C6H16Cl4N2Pb (P21/c): calculated and measured properties

Volume
- calculated, r2SCAN+rVV10: 11.7 Å³/atom
- expt.: 12.00 Å³/atom (173 K, diffraction)